Eu2Cu(SO4)2(TeO3)2 in P-1, (001) surface, ending in half a plane of Cu over O
functional: DFT (r2SCAN)
work function φ: 6.58 eV

Cu2MoO7Se in P2_1/c
functional: r²SCAN+rVV10
volume per atom: 13.3 Å³/atom
measured: volume 13.56 Å³/atom (293 K, diffraction)

BrCrO in Pmmn, (001) surface plane, top layer Br, then Cr
functional: r²SCAN+U+rVV10
E_surf: 0.14 J m⁻²

theta-Al2O3, Hf_Al-Si_Al pair
functional: hybrid DFT (HSE06)
(0/+2) level relative to the valence band maximum: 4.87 eV
(0/+2) level's depth below the conduction band minimum: 1.70 eV
(−1/0) level relative to the valence band maximum: 6.07 eV
(−1/0) level's depth below the conduction band minimum: 0.50 eV
(−2/−1) level relative to the valence band maximum: 6.29 eV
(−2/−1) level's depth below the conduction band minimum: 0.28 eV

CuGeO3 in R-3
functional: DFT (r2SCAN)
energy above the convex hull: 53 meV per atom
cohesive energy (E_coh): 4.61 eV per atom
ρ: 3.59 g/cm³
measured: CuGeO3 (Pmma): density 5.11 g/cm³

aluminum chromium tantalum oxide AlCrTaO6 in P4_2nm
functional: DFT (r2SCAN)
net magnetic moment μ: 0.22 μ_B/atom

strontium calcium oxide SrCa2O3 in P-3m1, V_Ca
functional: r²SCAN with HSE06 band edges
ZPL position for electron capture by a center of charge -1: 3.56 eV
reorganization energy for electron capture by the q = -1 defect: 0.98 eV
mean phonon energy ħω for electron capture at q = -1: 48 meV
lower limit of the Huang-Rhys parameter for electron capture at q = -1: 20.4
classical electron capture barrier for charge state -1: 1.70 eV
emission maximum assuming radiative electron capture by a center of charge -1: 2.58 eV

h-GaTe, H_i, in the growth limit that most favours this defect
functional: r²SCAN+rVV10 with HSE06 band edges
charge-state +1 formation energy (E_F at the VB maximum): 1.52 eV
charge-state -1 formation energy (E_F at the VB maximum): 2.04 eV

(H3O)Al(H5O2)F5·2H2O in Pc, (010) surface plane, top layer AlF4, then 6 H, from the bulk band edges
functional: r²SCAN+rVV10
CBM depth below vacuum: 1.76 eV

niobium oxide Nb6O in C2/m, (001) surface plane, top layer O, then 2 Nb
functional: DFT (r2SCAN)
work function φ: 4.29 eV

YPd2GeSi in I4mm, (101) surface, ending in Y over Pd
functional: DFT (r2SCAN)
work function φ: 2.59 eV

2H-Te2W, (0001) surface plane, top layer Te, then W, from the bulk band edges
functional: r²SCAN+rVV10
VBM depth below vacuum: 4.79 eV